Computed values

Crystal	Space group	Case	Theory	Remark	Result	experiment
NiPt4Fe3	I4/mmm	-	MACE-MPA-0 (machine-learned potential)	-	bulk modulus 210 GPa	-
Sn3Ni2	P-3m1	-	PET-OMat-S (machine-learned potential)	-	shear modulus (Hill average) 10.07 GPa; Young's modulus (Hill average) 28.99 GPa; elastic constant C11 121.5 GPa; elastic constant C12 72.32 GPa; elastic constant C13 69.91 GPa; elastic constant C33 77.54 GPa	-
NiPtCo4	P6/mmm	-	EAM (force field)	-	shear modulus (Hill average) 61.76 GPa; Young's modulus (Hill average) 168.6 GPa; elastic constant C11 340.4 GPa; elastic constant C12 181.1 GPa; elastic constant C13 109.4 GPa; elastic constant C33 387.8 GPa	-
BiCu2Ba2As	P-3m1	2/2 superlattice	r2SCAN	-	density of states within about 0.4 eV of the Fermi level 0.225 states/eV per atom	-
Al3Co4Si	P4/mmm	-	MGGAC	-	density of states within about 0.4 eV of the Fermi level 0.299 states/eV per atom; spin polarisation near the Fermi level 51.80 %; largest spin moment on one atom 0.785 μB	-
Zr6SnPb	P-6m2	1 + 1 superlattice	r2SCAN	-	volume 22.6 Å³ per atom	-
AlCuV	P4/nmm	-	PBEsol+DMFT	-	theoretical band gap 0.00 eV	-
SnAt2	-	sheet, two monolayers in the same orientation, astatine above tin	MGGAC	-	ionization potential 5.61 eV	-
ordered Hf0.5Zr0.5TiGe	P21/m	2/2 superlattice	rSCAN	-	density of states within about 0.4 eV of the Fermi level 0.756 states/eV per atom	-
ordered ZrTe0.25S0.25Se1.5	Pm	-	r²SCAN+D3(BJ)	-	volume 26.4 Å³ per atom	-
CuLiSiS3	P1	1/1 superlattice	SevenNet-0 (machine-learned potential)	-	volume 18.5 Å³ per atom	-
hexagonal gadolinia	P-3m1	-	PBEsol	-	largest spin moment on one atom 6.778 μB	-
Mg5Cd5Y2	Pmma	2 + 2 superlattice	PBEsol	-	volume 22.7 Å³ per atom	-
CsGeI3 (cesium germanium triiodide)	R3m	-	LAK	doubtful: the k-mesh, or the interpolation on it, may be too coarse	mean electron effective mass 0.24 electron masses	-
Ru3VNbGe2	R3m	2/2 superlattice	PBEsol	-	density of states within about 0.4 eV of the Fermi level 0.268 states/eV per atom	-
VMo2	P-3m1	-	SevenNet-0 (machine-learned potential)	-	formation energy -0.08 eV per atom	-
WVBC	Pmm2	2/2 superlattice	PET-OMat-S (machine-learned potential)	-	formation energy -0.20 eV per atom	-
ordered Hf2In0.5Ga0.5	C2/m	-	PET-OMat-S (machine-learned potential)	-	volume 21.1 Å³ per atom	-
Ni4PdFe	P-3m1	1/1 superlattice	MACE-MPA-0 (machine-learned potential)	-	bulk modulus 193 GPa	-
Ti2TaMoCu2	P4mm	1 + 1 superlattice	HSE06	-	density of states within about 0.4 eV of the Fermi level 0.582 states/eV per atom	-
WTaAs2	P21/c	2/2 superlattice	rSCAN	-	density of states within about 0.4 eV of the Fermi level 0.391 states/eV per atom	-
ZnHg2TeSe2	Cmc21	-	MACE-MPA-0 (machine-learned potential)	-	volume 30.2 Å³ per atom	-
ZrCa2SiO6	P4/mmm	2/2 superlattice	HSE06	-	density 4.214 g/cm³; mean distance to the nearest neighbour 2.027 Å; lattice constant a 3.934 Å; lattice constant c 15.05 Å; mean distance from Si to its 6 nearest neighbours 1.867 Å; mean distance from Zr to its 6 nearest neighbours 2.009 Å	-
PtNiYbAs2	P4/mmm	2/2 superlattice	PET-OMat-S (machine-learned potential)	doubtful: it relaxed to a cell whose proportions differ from the given one's by over 8%	formation energy -0.62 eV per atom	-
epsilon-SnAg3	Pmmn	-	PET-OMat-S (machine-learned potential)	-	volume 19.5 Å³ per atom	volume = 18.49 Å³/atom (diffraction)
NiPtZn6	P4/mmm	1 + 1 superlattice	r2SCAN	-	density 10.07 g/cm³; mean distance to the nearest neighbour 2.603 Å; lattice constant a 3.682 Å; lattice constant c 7.863 Å; mean distance from Ni to its 12 nearest neighbours 2.626 Å; mean distance from Pt to its 12 nearest neighbours 2.701 Å	-
NiCo2Fe2Ir	P21	2/2 superlattice	PET-OMat-S (machine-learned potential)	-	volume 11.8 Å³ per atom	-
K2ScInO4	P-6m2	2 + 2 superlattice	r2SCAN	-	onset of strong absorption (10 per μm) 4.799 eV; reflectance at 589 nm 10.50 %; refractive index at 589 nm 1.959; extinction coefficient at 589 nm 0.000; refractive index at 193 nm 2.089; extinction coefficient at 193 nm 0.554	-
B2 CuPd	Pm-3m	-	HSE06	-	density of states within about 0.4 eV of the Fermi level 0.381 states/eV per atom	-
NbGeO4	Cmmm	1/1 superlattice	PBEsol	-	formation energy -2.20 eV per atom	-
Co8FeAg	P2/m	1 + 1 superlattice	PBEsol	-	mean distance from Fe to its 12 nearest neighbours 2.548 Å; mean distance from Ag to its 12 nearest neighbours 2.567 Å	-
CrVN	P31m	1/1 superlattice	LDA	-	volume 9.5 Å³ per atom	-